DFT results

At the DFT-HSE06 level, Sn₂Mg₂Sr [P4/nmm, no. 129] shows a theoretical Eg of 0.0 eV.
According to DFT-HSE06, the (112̄0) face of AlB₂ [P6/mmm, no. 191] (slab thickness = 9.0 Å) has a theoretical Eg of 0.0 eV.
In the lab, bulk NiY2BaO5 (Immm) shows a band gap of 2.3 eV (photoemission and inverse photoemission). At the HISS level, the (100) face of NiY₂BaO₅ [Immm, no. 71] (slab thickness = 3.7 Å) (remark: not the ground state) shows a theoretical Eg of 4.1 eV.
According to DFT-HSE06, the (101) surface of Co5Ga4Al [P4/mmm] (5.6 Å film) has a theoretical Eg of 0.0 eV.
Measurements on InAs0.6Sb0.4 (random alloy without CuPt ordering, F-43m) find a band gap of 0.12 eV (film, 13 K, photoluminescence). According to DFT-HSE06, the (001) surface of In5As3Sb2 [C2/m] (13.1 Å film) has a theoretical Eg of 0.0 eV.
At the GW (G₀W₀@PBEsol) level, Mg2HgS3 [Fdd2] shows a theoretical Eg of 2.7 eV.
According to DFT-PBEsol, the (001) face of Ga₃AuHf₃ [C2/m, no. 12] (slab thickness = 12.5 Å) has a theoretical Eg of 0.0 eV.
According to HSEsol+SOC, the (101) face of AgCa₂ [I4/mcm, no. 140] (slab thickness = 12.2 Å) has a theoretical Eg of 0.0 eV.
At the DFT-PBEsol level, the (110) surface of NbMnIrAl [F-43m] (8.6 Å film) shows a theoretical Eg of 0.0 eV.
At the DFT-HSE06 level, the (112̄0) face of Zn₂CdMgTe₄ [P3m1, no. 156] (slab thickness = 6.6 Å) shows a theoretical Eg of 3.0 eV.
According to DFT-HSE06, ordered Ba₀.₂₅Sr₀.₇₅Si₂ [P3̄m1, no. 164] has a theoretical Eg of 0.0 eV.
At the DFT-HSE06 level, HgSb₂ [I4₁/amd, no. 141] shows a theoretical Eg of 0.0 eV.
At the DFT-HSE06 level, a (0001) thin film of Ru₂Mo (ca. 13 Å thick, outermost ruthenium exchanged for cobalt) shows a theoretical Eg of 0.0 eV.
When AgSbS2 (miargyrite, monoclinic, Cc) is measured, the band gap is 1.72 eV (powder, diffuse reflectance spectroscopy). According to mTASK, AgSbS₂ [P2/c, no. 13] has a theoretical Eg of 1.4 eV.
At the vdW-DF3-opt1 level, the (110) surface of Sc2W2C3 [C2/m] (9.1 Å film) shows a theoretical Eg of 0.0 eV.
According to HISS, PdAg3 [P63/mmc] has a theoretical Eg of 0.0 eV.
At the DFT-PBEsol level, a (010) film of Ga3Al2NP4 (about 8 Å thick (on the ordered crystal's own axes)) shows a theoretical Eg of 1.4 eV.
According to PBEsol+SOC, the (0001) face of NiFe₃ [R3̄m, no. 166] (slab thickness = 5.7 Å) has a theoretical Eg of 0.0 eV.
At the DFT-PBEsol level, the (11-20) surface of CoNiCu4 [P3m1] (3.7 Å film) shows a theoretical Eg of 0.0 eV.
According to DFT-HSE06, the (100) face of CdZn₂Te₃ [Cmc2₁, no. 36] (slab thickness = 19.7 Å) has a theoretical Eg of 2.3 eV.
According to DFT-r2SCAN, the (111) face of L12 Tl₃Tb (slab thickness = 5.4 Å) (remark: not the ground state) has a theoretical Eg of 0.0 eV.
At the DFT-HSE06 level, the (010) face of MoSc₅N₆ [C2/m, no. 12] (slab thickness = 9.3 Å) shows a theoretical Eg of 0.0 eV.
At the DFT-HSE06 level, the (100) face of MnCaF₆ [C2/m, no. 12] (slab thickness = 3.9 Å) shows a theoretical Eg of 4.6 eV.
At the DFT-PBEsol level, the (100) face of HgPdCs₂Cl₆ [I4/mmm, no. 139] (slab thickness = 7.4 Å) shows a theoretical Eg of 1.7 eV.